IrPdSi [P6̄2m]
functional: PET-OMat-S (machine-learned potential)
elastic constant C44: 89.34 GPa
Poisson's ratio (Voigt–Reuss–Hill average): 0.392
aggregate compressional wave velocity VP: 4.701 km s⁻¹
transverse elastic wave velocity in the polycrystal: 1.981 km s⁻¹
Debye temperature ΘD from the average sound velocity: 273.8 K

YAlN2 [R-3m]
functional: PET-OMAD-S (machine-learned potential)
elastic constant C44: 97.22 GPa
Poisson's ratio (Voigt–Reuss–Hill average): 0.296
aggregate compressional wave velocity VP: 7.827 km s⁻¹
transverse elastic wave velocity in the polycrystal: 4.210 km s⁻¹
Debye temperature ΘD from the average sound velocity: 624.8 K

ZrN [Fm3̄m], same cell size and shape as TiN
functional: DFT-PBEsol
elastic constant C44: 125.8 GPa
Poisson's ratio (Voigt–Reuss–Hill average): 0.330
aggregate compressional wave velocity VP: 10.40 km s⁻¹
transverse elastic wave velocity in the polycrystal: 5.236 km s⁻¹
Debye temperature ΘD from the average sound velocity: 831.2 K
experimental value: unstrained ZrN (B1, Fm-3m): Debye temperature = 515 K (calorimetric, computed per mole of metal atoms, not per mole of all atoms, low-temperature specific heat)

AlGaInAs₃ [P3m1]
functional: DFT (LDA)
elastic constant C44: 32.11 GPa
Poisson's ratio (Voigt–Reuss–Hill average): 0.270
Vickers hardness predicted by an empirical model: 5.547 GPa
aggregate compressional wave velocity VP: 4.817 km s⁻¹
transverse elastic wave velocity in the polycrystal: 2.702 km s⁻¹
Debye temperature ΘD from the average sound velocity: 310.4 K

ordered GeS₁.₅Te₀.₅ [R3̄m]
functional: SevenNet-l3i5 (machine-learned potential)
elastic constant C44: 18.31 GPa
Poisson's ratio (Voigt–Reuss–Hill average): 0.318
aggregate compressional wave velocity VP: 3.774 km s⁻¹
transverse elastic wave velocity in the polycrystal: 1.950 km s⁻¹
Debye temperature ΘD from the average sound velocity: 230.3 K

Zr₂GeSiS₂ [P4̄m2]
functional: DFT-PBEsol
remark: doubtful
elastic constant C44: 84.66 GPa
Poisson's ratio (Voigt–Reuss–Hill average): 0.220
aggregate compressional wave velocity VP: 6.779 km s⁻¹
transverse elastic wave velocity in the polycrystal: 4.060 km s⁻¹
Debye temperature ΘD from the average sound velocity: 521.4 K

Ga4AlSb5 [I-4]
functional: MACE-MPA-0 (machine-learned potential)
elastic constant C44: 35.65 GPa
Poisson's ratio (Voigt–Reuss–Hill average): 0.282
Vickers hardness predicted by an empirical model: 3.862 GPa
aggregate compressional wave velocity VP: 4.066 km s⁻¹
transverse elastic wave velocity in the polycrystal: 2.241 km s⁻¹
Debye temperature ΘD from the average sound velocity: 239.8 K

ordered Sn₀.₅Si₀.₅C [P3m1]
functional: SevenNet-l3i5 (machine-learned potential)
elastic constant C44: 84.20 GPa

TaHf₄C₅ [I4/mmm]
functional: MACE-MPA-0 (machine-learned potential)
elastic constant C44: 208.8 GPa
Poisson's ratio (Voigt–Reuss–Hill average): 0.211
aggregate compressional wave velocity VP: 6.797 km s⁻¹
transverse elastic wave velocity in the polycrystal: 4.115 km s⁻¹
Debye temperature ΘD from the average sound velocity: 587.7 K

Sc₂CdS₄ [I4̄]
functional: PET-OMAD-S+D3(BJ) (machine-learned potential)
elastic constant C44: 11.49 GPa
Poisson's ratio (Voigt–Reuss–Hill average): 0.364
aggregate compressional wave velocity VP: 3.426 km s⁻¹
transverse elastic wave velocity in the polycrystal: 1.583 km s⁻¹
Debye temperature ΘD from the average sound velocity: 183.5 K

GeTiO₂Te [I4mm]
functional: MACE-MPA-0 (machine-learned potential)
remark: doubtful: it relaxed to a cell whose proportions differ from the given one's by over 8%
elastic constant C44: 8.14 GPa

wurtzite CdTe [P6₃mc]
functional: PET-OMat-S (machine-learned potential)
elastic constant C44: 10.92 GPa
Poisson's ratio (Voigt–Reuss–Hill average): 0.325
aggregate compressional wave velocity VP: 3.001 km s⁻¹
transverse elastic wave velocity in the polycrystal: 1.529 km s⁻¹
Debye temperature ΘD from the average sound velocity: 153.9 K
experimental value: CdTe (sphalerite, F-43m): Debye temperature = 164 K (0 K); CdTe (zincblende, F-43m): Poisson's ratio = 0.41, longitudinal speed of sound = 3.4 km/s (300 K), transverse speed of sound = 1.7 km/s (300 K)

rock salt VC
functional: DFT-PBEsol
elastic constant C44: 200.4 GPa
Poisson's ratio (Voigt–Reuss–Hill average): 0.217
aggregate compressional wave velocity VP: 10.31 km s⁻¹
transverse elastic wave velocity in the polycrystal: 6.197 km s⁻¹
Debye temperature ΘD from the average sound velocity: 990.8 K
experimental value: Poisson's ratio = 0.22 (298 K)

InLiTe₂ [R3m]
functional: MACE-MPA-0 (machine-learned potential)
elastic constant C44: 8.81 GPa

Cu [Fm-3m]
functional: DFT-PBE
elastic constant C44: 78.29 GPa
Poisson's ratio (Voigt–Reuss–Hill average): 0.338
aggregate compressional wave velocity VP: 4.847 km s⁻¹
transverse elastic wave velocity in the polycrystal: 2.395 km s⁻¹
Debye temperature ΘD from the average sound velocity: 349.9 K
experimental value: C44 = 75.4 GPa (single crystal, 298 K, adiabatic), Poisson's ratio = 0.343 (A1 (fcc)), longitudinal speed of sound = 4759 m/s (fcc, bulk waves), transverse speed of sound = 2325 m/s (fcc), Debye temperature = 343 K (calorimetric, low temperature)

Au₃NaSe₂ [P3̄m1]
functional: DFT-PBE
elastic constant C44: 4.86 GPa

SnLiKN₂ [P4̄m2]
functional: PET-OMat-S (machine-learned potential)
elastic constant C44: 6.10 GPa
Poisson's ratio (Voigt–Reuss–Hill average): 0.320

Zn5Se2Te3 [R3m]
functional: PET-MAD-S 1.6 (machine-learned potential)
elastic constant C44: 23.85 GPa
Poisson's ratio (Voigt–Reuss–Hill average): 0.279
aggregate compressional wave velocity VP: 3.971 km s⁻¹
transverse elastic wave velocity in the polycrystal: 2.197 km s⁻¹
Debye temperature ΘD from the average sound velocity: 245.5 K

Zn₂Co₆Mn₃Sb [P3̄m1]
functional: PET-OMat-S (machine-learned potential)
elastic constant C44: 70.26 GPa

MoCoNi [P3m1]
functional: PET-OMat-S (machine-learned potential)
elastic constant C44: 78.39 GPa
Poisson's ratio (Voigt–Reuss–Hill average): 0.378
aggregate compressional wave velocity VP: 5.290 km s⁻¹
transverse elastic wave velocity in the polycrystal: 2.344 km s⁻¹
Debye temperature ΘD from the average sound velocity: 338.5 K

ordered Sn₀.₅Ge₀.₅C₇ [P4̄2m]
functional: PET-OMat-S (machine-learned potential)
elastic constant C44: 273.7 GPa

In3GaAs2Bi2 [P-4m2]
functional: MACE-MPA-0+D3(BJ) (machine-learned potential)
elastic constant C44: 23.39 GPa
Poisson's ratio (Voigt–Reuss–Hill average): 0.359
aggregate compressional wave velocity VP: 3.314 km s⁻¹
transverse elastic wave velocity in the polycrystal: 1.554 km s⁻¹
Debye temperature ΘD from the average sound velocity: 164.6 K

fcc Ti
functional: DFT-PBE
elastic constant C44: 59.59 GPa
Poisson's ratio (Voigt–Reuss–Hill average): 0.346
aggregate compressional wave velocity VP: 5.907 km s⁻¹
transverse elastic wave velocity in the polycrystal: 2.866 km s⁻¹
Debye temperature ΘD from the average sound velocity: 370.8 K
experimental value: Ti (P63/mmc): longitudinal speed of sound = 6.07 km/s (polycrystal, 295 K), transverse speed of sound = 3.12 km/s; Ti (hcp, P63/mmc): Debye temperature = 420 K (determined near 4 K); Ti (α hcp, P63/mmc): Poisson's ratio = 0.32

TaTiCN [P4/mmm]
functional: PET-MAD-S 1.6 (machine-learned potential)
elastic constant C44: 135.5 GPa
Poisson's ratio (Voigt–Reuss–Hill average): 0.248
aggregate compressional wave velocity VP: 6.966 km s⁻¹
transverse elastic wave velocity in the polycrystal: 4.030 km s⁻¹
Debye temperature ΘD from the average sound velocity: 610.3 K

AlTiLaScO₆ [R3]
functional: SevenNet-l3i5 (machine-learned potential)
elastic constant C44: 58.31 GPa
Poisson's ratio (Voigt–Reuss–Hill average): 0.323
aggregate compressional wave velocity VP: 6.985 km s⁻¹
transverse elastic wave velocity in the polycrystal: 3.575 km s⁻¹
Debye temperature ΘD from the average sound velocity: 525.9 K

TaNb2TiN4 [R3m]
functional: PET-MAD-S 1.6 (machine-learned potential)
elastic constant C44: 156.2 GPa
Poisson's ratio (Voigt–Reuss–Hill average): 0.317
aggregate compressional wave velocity VP: 6.441 km s⁻¹
transverse elastic wave velocity in the polycrystal: 3.336 km s⁻¹
Debye temperature ΘD from the average sound velocity: 507.5 K

Sn₈Ag₃Au₅ [P3̄m1]
functional: PET-OMat-S (machine-learned potential)
elastic constant C44: 20.10 GPa
Poisson's ratio (Voigt–Reuss–Hill average): 0.393
aggregate compressional wave velocity VP: 2.933 km s⁻¹
transverse elastic wave velocity in the polycrystal: 1.233 km s⁻¹
Debye temperature ΘD from the average sound velocity: 143.9 K

K₃P [P6₃/mmc]
functional: DFT (LDA)
elastic constant C44: 6.03 GPa
Poisson's ratio (Voigt–Reuss–Hill average): 0.296
aggregate compressional wave velocity VP: 3.854 km s⁻¹
transverse elastic wave velocity in the polycrystal: 2.074 km s⁻¹
Debye temperature ΘD from the average sound velocity: 216.7 K

HfNbAlC [P-3m1]
functional: PET-OMat-S (machine-learned potential)
elastic constant C44: 110.4 GPa
Poisson's ratio (Voigt–Reuss–Hill average): 0.216
aggregate compressional wave velocity VP: 5.832 km s⁻¹
transverse elastic wave velocity in the polycrystal: 3.510 km s⁻¹
Debye temperature ΘD from the average sound velocity: 461.0 K

Sn3Se2Te [P-3m1]
functional: rSCAN
remark: doubtful
elastic constant C44: 47.53 GPa
Poisson's ratio (Voigt–Reuss–Hill average): 0.240
aggregate compressional wave velocity VP: 3.870 km s⁻¹
transverse elastic wave velocity in the polycrystal: 2.263 km s⁻¹
Debye temperature ΘD from the average sound velocity: 243.8 K

InScY₂N₄ [R3m]
functional: PET-MAD-S 1.6+D3(BJ) (machine-learned potential)
elastic constant C44: 96.37 GPa
Poisson's ratio (Voigt–Reuss–Hill average): 0.236
aggregate compressional wave velocity VP: 7.120 km s⁻¹
transverse elastic wave velocity in the polycrystal: 4.183 km s⁻¹
Debye temperature ΘD from the average sound velocity: 585.0 K

CdHgSe2 [P-4m2]
functional: DFT (LDA)
elastic constant C44: 23.23 GPa
Poisson's ratio (Voigt–Reuss–Hill average): 0.377
aggregate compressional wave velocity VP: 3.329 km s⁻¹
transverse elastic wave velocity in the polycrystal: 1.478 km s⁻¹
Debye temperature ΘD from the average sound velocity: 164.5 K